{"formula": "WSi7Se8S7F", "sg": "P1", "xc": "r2SCAN+rVV10", "ΔE_f [eV atom⁻¹]": -0.60}
{"formula": "PdPt2Ag12Au21", "sg": "Pmmm", "xc": "r2SCAN", "ΔE_f [eV atom⁻¹]": -0.07}
{"formula": "MoBSb", "sg": "C2/m", "xc": "r2SCAN", "ΔE_f [eV atom⁻¹]": -0.12}
{"formula": "Na2Pb2TeSe2", "sg": "R-3m", "xc": "r2SCAN+rVV10", "ΔE_f [eV atom⁻¹]": -0.84}
{"formula": "PbV2O7", "sg": "P6_3/m", "xc": "r2SCAN+U", "ΔE_f [eV atom⁻¹]": -1.93}
{"formula": "SmCuAl3", "sg": "P4/nmm", "xc": "r2SCAN", "ΔE_f [eV atom⁻¹]": -0.48}
{"formula": "Ti2W2C3", "sg": "Cmmm", "xc": "PBEsol", "ΔE_f [eV atom⁻¹]": -0.55}
{"formula": "Li4GaAl3O8", "sg": "R-3m", "xc": "r2SCAN", "ΔE_f [eV atom⁻¹]": -2.76}
{"formula": "barium tetragermanate", "sg": "C2", "xc": "r2SCAN", "ΔE_f [eV atom⁻¹]": -2.07}
{"formula": "Mg3TaN4", "sg": "I4/mmm", "xc": "r2SCAN", "ΔE_f [eV atom⁻¹]": -1.02}
{"formula": "Sr2Sc2O5", "sg": "R-3m", "xc": "r2SCAN+rVV10", "ΔE_f [eV atom⁻¹]": -3.34}
{"formula": "TlYMgS3", "sg": "Cmcm", "xc": "r2SCAN+rVV10", "ΔE_f [eV atom⁻¹]": -1.61}
{"formula": "Cs2Ba3Ag18", "sg": "R-3m", "xc": "r2SCAN+rVV10", "ΔE_f [eV atom⁻¹]": -0.08}
{"formula": "Al12C5S8", "sg": "I-4", "xc": "r2SCAN+rVV10", "ΔE_f [eV atom⁻¹]": -0.83}
{"formula": "Rh3GaAs", "sg": "P4/nmm", "xc": "r2SCAN", "ΔE_f [eV atom⁻¹]": -0.57}
{"formula": "Fe3C", "sg": "P6322", "xc": "OFR2", "ΔE_f [eV atom⁻¹]": 0.06, "measured": "Fe3C (orthorhombic, Pnma): formation enthalpy = 5.98 kcal/mol, or 0.0648 eV/atom (298 K)"}
{"formula": "MnPdAu", "sg": "P1", "xc": "r2SCAN", "ΔE_f [eV atom⁻¹]": -0.37}
{"formula": "Sr2CdS3", "sg": "P-3m1", "xc": "r2SCAN", "ΔE_f [eV atom⁻¹]": -1.85}
{"formula": "V3Mn5Si16", "sg": "C2/m", "xc": "r2SCAN", "ΔE_f [eV atom⁻¹]": -0.28}
{"formula": "InGaAl2Sb4", "sg": "I-4", "xc": "r2SCAN", "ΔE_f [eV atom⁻¹]": -0.25}
{"formula": "Ce2MnN3", "sg": "Immm", "xc": "PBEsol", "ΔE_f [eV atom⁻¹]": -1.36, "measured": "formation enthalpy = -928 kJ/mol, or -1.603 eV/atom (oxide-melt drop solution calorimetry)"}
{"formula": "lutetium(III) telluride", "sg": "R-3m", "xc": "r2SCANh", "ΔE_f [eV atom⁻¹]": -1.55}
{"formula": "TiGeTe4", "sg": "Cmc2_1", "xc": "r2SCAN+D4", "ΔE_f [eV atom⁻¹]": -0.43}
{"formula": "ThSbF", "sg": "P-6m2", "xc": "r2SCAN+rVV10", "ΔE_f [eV atom⁻¹]": -2.48}
{"formula": "In32As2Te15S31", "sg": "Cm", "case": "spin-unpolarized", "xc": "HSEsol", "ΔE_f [eV atom⁻¹]": -0.54}
{"formula": "NaSc6OsBr12", "sg": "R-3", "xc": "r2SCAN", "ΔE_f [eV atom⁻¹]": -1.71}
{"formula": "BiCu31O48", "sg": "R3", "xc": "r2SCAN+U", "ΔE_f [eV atom⁻¹]": -0.50}
{"formula": "Ta6CN2", "sg": "P-31m", "xc": "r2SCAN", "ΔE_f [eV atom⁻¹]": -0.91}
{"formula": "Al2GeO5", "sg": "Pnnm", "xc": "r2SCAN", "ΔE_f [eV atom⁻¹]": -2.74}
{"formula": "Mg4AsTe2I", "sg": "I-42m", "xc": "r2SCAN+rVV10", "ΔE_f [eV atom⁻¹]": -0.91}
{"formula": "Mn2SiO5", "sg": "Pnnm", "xc": "r2SCAN", "ΔE_f [eV atom⁻¹]": -2.40}
{"formula": "SrV2As2O8", "sg": "P4bm", "xc": "r2SCAN+U", "ΔE_f [eV atom⁻¹]": -2.18}